First-principles data

Li2BiSbO6 (R3) (+1.6% (0001) biaxial strain) was studied in PBE0@PBE, where its computed smallest valence-to-conduction band gap at the same k-point equals 3.824 eV. Within PBE+D3(BJ), BeZnSeTe (Pmm2) (+3.6% biaxial strain in the (100) plane) (remark: doubtful) is found to have a static relative permittivity of 14.7. TaPtSe4 (C2/m) (at a pressure of 4 GPa) was studied in PBE+D3(BJ), where its a-axis lattice constant equals 12.60 Å, its b equals 3.563 Å, its lattice constant c equals 6.122 Å, its theoretical density equals 9.548 g/cc and its mean NN distance equals 2.543 Å. wurtzite gallium arsenide (ε_[0001] = +3.6%, uniaxial) was studied in MS2, where its lowest zone-centre optic mode frequency (negative when imaginary) equals 59.81 cm⁻¹. GeSiCSn (P3m1) was studied in PBE+D3(BJ), where its near-Fermi-level density of states (DOS, window half-width ≈ 0.2 eV) equals 0.052 states/eV per atom. Within PET-OMat-S (machine-learned potential), HfNb2N3 (P2/m) is found to have a lowest zone-centre optic mode frequency (negative when imaginary) of -152.3 cm⁻¹. When BN (hexagonal (layered), P63/mmc) is measured, the smallest direct gap is 6.42 eV (film, 300 K, photocurrent excitation spectroscopy). Within HSE06, w-BN (P63mc) is found to have a computed smallest valence-to-conduction band gap at the same k-point of 9.907 eV. Within PBEsol, CsMnH3 (Pm-3m) is found to have an aggregate shear-wave velocity V_S of 2.583 km s⁻¹ and an elastic Debye temperature θ_D of 353.1 K. Within PBE+U, Mg2GdCu9 (P63/mmc) is found to have an average volume per atom of 14.9 A^3/atom. RbK2Mn2F7 (I4/mmm) was studied in PBE+U, where its ΔH_f equals -3.02 eV per atom. GdN (Fm-3m) (at 8 GPa) was studied in SevenNet-l3i5 (machine-learned potential) (remark: without LO-TO splitting), where its ω_max(Γ) equals 244 cm⁻¹. Within WC, sodium metasilicate (Cmc21) is found to have an electron effective mass m* of 0.47 m₀. Cr3MoO12 (P4mm) was studied in PBE, where its average volume per atom equals 15.2 A^3/atom. Within SevenNet-0 (machine-learned potential), In2GaAlO6 (P-6m2) is found to have an elastic stiffness constant C44 of 86.03 GPa, a Poisson's ratio ν_H in the Hill approximation of 0.322, a longitudinal wave velocity of the polycrystalline aggregate of 6.651 km s⁻¹, an aggregate shear-wave velocity V_S of 3.410 km s⁻¹ and an elastic Debye temperature θ_D of 502.0 K. Within HSE06@PBE, ordered Sn0.1Si0.4Ge0.5 (Cm) (ε = -3% along [001], all other strain components zero) is found to have a computed band gap E_g of 0.74 eV. Hf2SiN4 (I-42d) was studied in PET-OMAD-S+D3(BJ) (machine-learned potential), where its G_VRH equals 89.81 GPa, its Hill Young's modulus E_H equals 233.9 GPa, its elastic stiffness constant C11 equals 298.2 GPa, its elastic stiffness constant C12 equals 155.1 GPa, its elastic stiffness constant C13 equals 132.2 GPa and its elastic stiffness constant C33 equals 341.8 GPa. Within rev-vdW-DF2, ordered GeS0.5Se0.5 (Pmn21) is found to have an incompressibility of 29 GPa. ordered NiGe0.5Si0.5 (Pmn21) (-2% (010) biaxial strain) was studied in optB88-vdW, where its near-Fermi-level density of states (DOS, window half-width ≈ 0.2 eV) equals 0.307 states/eV per atom. Ta3NbC4 (C2/m) was studied in PBEsol, where its near-Fermi-level density of states (DOS, window half-width ≈ 0.2 eV) equals 0.334 states/eV per atom. Within r²SCAN+rVV10, Au3Se2 (P-421m) (remark: doubtful: it includes the strain energy of another functional's geometry) is found to have a ΔH_f of 0.18 eV per atom. Experiment gives unstrained AuBr (I41/amd) a volume of 27.85 Å³/atom (diffraction). I-gold(I) bromide (I41/amd) (+1.5% (001) biaxial strain) was studied in optB88-vdW, where its average volume per atom equals 29.6 A^3/atom. ordered Al0.75In0.25 (Pm-3m) (-1.5% (111) biaxial strain) was studied in MACE-MPA-0 (machine-learned potential) (remark: without LO-TO splitting), where its ω_max(Γ) equals 232 cm⁻¹. ordered Hf0.8Zr0.2C (I4/mmm) (-0.75% (001) biaxial strain) was studied in PBE, where its near-Fermi-level density of states (DOS, window half-width ≈ 0.2 eV) equals 0.136 states/eV per atom, its energy difference ΔE with respect to the unstrained lattice equals 2.656 meV per atom and its mean in-plane stress σ_∥ (positive = tensile) equals -4.400 GPa. Within r2SCAN, CuAl7 (C2/m) (-1.2% (001) biaxial strain) is found to have an average volume per atom of 15.0 A^3/atom. Ni3Os (I4/mmm) was studied in SevenNet-l3i5 (machine-learned potential), where its lowest zone-centre optic mode frequency (negative when imaginary) equals 181.5 cm⁻¹. Within PBE+D3(BJ), TaMoSe4 (P-3m1) (+1.5% biaxial strain in the (0001) plane) is found to have a relative change in the (0001) interplanar spacing of -0.509 %. Within LDA, In4NAs3 (Pmm2) (+1% (010) biaxial strain) is found to have a longest As–neighbour distance in the first coordination sphere of 2.656 Å and a relative change in the (010) interplanar spacing of -0.694 %. Within r²SCAN+D3(BJ), In6Ga2Te3Se5 (Pm) is found to have a ΔH_f of -0.54 eV per atom. MgY2NiCu (Cmmm) was studied in LDA, where its computed band gap E_g equals 0.00 eV. Within MACE-MPA-0 (machine-learned potential), SrPbHf2O6 (Pmm2) (remark: without LO-TO splitting) is found to have an ω_max(Γ) of 752 cm⁻¹. TiSi3O8 (P3) (in the GeSi3O8 lattice) was studied in HSE06, where its computed band gap E_g equals 6.14 eV. Within PBE+U, ErZrC2 (R-3m) is found to have a computed band gap E_g of 0.00 eV.